{"formula": "cubic tetranickel nitride", "xc": "optB88-vdW+SOC", "theoretical E_gap [eV]": 0.00}
{"formula": "GeSe2", "sg": "I-42d", "case": "+3% biaxial strain in the (110) plane", "xc": "MN15", "theoretical E_gap [eV]": 4.08, "expt.": "unstrained GeSe2 (amorphous): optical gap = 2.2 eV (optical absorption)"}
{"formula": "BiAsTe", "sg": "C2/m, monoclinic", "case": "under an applied pressure of 1 GPa", "xc": "r2SCAN+D4", "theoretical E_gap [eV]": 0.00}
{"formula": "Sc8S5O7", "sg": "C2", "xc": "GW (G0W0 from r2SCAN)", "theoretical E_gap [eV]": 3.45}
{"formula": "Mg₂Cd₃Te₅", "sg": "R3m, rhombohedral", "xc": "optB88-vdW", "theoretical E_gap [eV]": 0.98, "expt.": "Cd0.6Mg0.4Te (alloy, F-43m): band gap = 2.35 eV (film, 5 K)"}
{"formula": "PdCs₂H₄", "sg": "P4₂/mnm, tetragonal", "case": "+3.6% [001] uniaxial strain, lateral dimensions fixed", "xc": "B3PW91", "theoretical E_gap [eV]": 4.57}
{"formula": "AuCu₄Sc", "sg": "F-43m, cubic", "xc": "DFT-HSE06", "theoretical E_gap [eV]": 0.00}
{"formula": "VAu₃Te₄", "sg": "P-43m, cubic", "xc": "DD-RSH-CAM", "remark": "doubtful: differences from other cells or methods may come from unequal k-meshes, smearings or other settings", "theoretical E_gap [eV]": 0.94}
{"formula": "Al₂Ag₂S₃O", "sg": "Pc, monoclinic", "xc": "DD-RSH-CAM", "theoretical E_gap [eV]": 3.38}
{"formula": "ScYS₄", "sg": "P-1, triclinic", "xc": "r2SCAN+D3(BJ)", "theoretical E_gap [eV]": 1.89}
{"formula": "CoAlSi", "sg": "P21/m", "case": "at 9 GPa", "xc": "HSE03", "theoretical E_gap [eV]": 0.00}
{"formula": "VScO₂Cl₂", "sg": "Pmm2, orthorhombic", "xc": "HSE06+D3(BJ)", "theoretical E_gap [eV]": 2.49}
{"formula": "La₂Y₂O", "sg": "P4/mmm, tetragonal", "xc": "DFT-HSE06", "theoretical E_gap [eV]": 0.00}
{"formula": "Cd₂GeSe₄", "sg": "I-4, tetragonal", "xc": "RS-DDH", "theoretical E_gap [eV]": 1.96}
{"formula": "Sn₂Ge₃SeTe₄", "sg": "R3m, rhombohedral", "case": "under biaxial strain of -0.8% in the (11-20) plane", "xc": "rev-vdW-DF2", "theoretical E_gap [eV]": 0.42}
{"formula": "Sn₂S₂SeTe", "sg": "P3m1, trigonal", "xc": "HSE06+D3(BJ)", "theoretical E_gap [eV]": 0.00}
{"formula": "1T-hafnium disulfide", "sg": "P-3m1, trigonal", "case": "under an applied pressure of 1 GPa", "xc": "r2SCAN+D3(BJ)", "theoretical E_gap [eV]": 1.21, "expt.": "HfS2 (1T octahedral layered, P-3m1) at ambient pressure: band gap = 1.96 eV"}
{"formula": "Pt₂TiMg", "sg": "P4/mmm, tetragonal", "xc": "PBEsol+DMFT", "theoretical E_gap [eV]": 0.00}
{"formula": "Ni₂CuPt₃Nb₆", "sg": "C2/m, monoclinic", "case": "under an applied pressure of 5 GPa", "xc": "DFT-HSE06", "theoretical E_gap [eV]": 0.00}
{"formula": "ScBaGeF", "sg": "P4/nmm, tetragonal", "xc": "DFT (LDA)", "theoretical E_gap [eV]": 0.52}
{"formula": "Pb₆S₂Se₃Te", "sg": "C2/m, monoclinic", "xc": "HISS+SOC", "remark": "doubtful: the gap is so narrow that the bands may be crossed or inverted", "theoretical E_gap [eV]": 0.09}
{"formula": "SrBaTe₂", "sg": "P4/mmm, tetragonal", "xc": "DFT-HSE06", "theoretical E_gap [eV]": 2.40}
{"formula": "Cu2HgGeSSe3", "sg": "Cm", "xc": "CAM-B3LYP", "theoretical E_gap [eV]": 3.15}
{"formula": "Al2PSb", "sg": "P3m1", "case": "+1.5% uniaxial strain along [11-20]", "xc": "DFT-HSE06", "theoretical E_gap [eV]": 0.81}
{"formula": "AlAuPd₂", "sg": "P4/mmm, tetragonal", "xc": "SG4", "theoretical E_gap [eV]": 0.00}
{"formula": "BaSiF6", "sg": "R-3m", "case": "+2% uniaxial strain along [0001]", "xc": "HISS", "theoretical E_gap [eV]": 11.31}
{"formula": "BiFeTe", "sg": "P2₁/c, monoclinic", "xc": "PBE0", "remark": "doubtful: the cells may differ in a second way, such as a distortion that only some of them made, so their differences needn't come from the stated change", "theoretical E_gap [eV]": 1.35}
{"formula": "Al₂AgZr₂", "sg": "P4/mbm, tetragonal", "xc": "AM05", "theoretical E_gap [eV]": 0.00}
{"formula": "TiIr4Pt", "sg": "F-43m", "xc": "SCAN+rVV10", "theoretical E_gap [eV]": 0.00}
{"formula": "Ga₃RuAl₂", "sg": "R-3m, rhombohedral", "xc": "DFT-HSE06", "theoretical E_gap [eV]": 0.00}
{"formula": "CoTe5", "sg": "P2/m", "case": "at 1 GPa", "xc": "DFT-HSE06", "remark": "doubtful", "theoretical E_gap [eV]": 0.00}
{"formula": "aluminum nitride (AlN)", "sg": "Fm-3m, cubic", "case": "ε_[111] = -0.8%, uniaxial", "xc": "DFT-HSE06", "theoretical E_gap [eV]": 6.10, "expt.": "unstrained AlN (hexagonal): band gap = 6.2 eV (300 K, direct)"}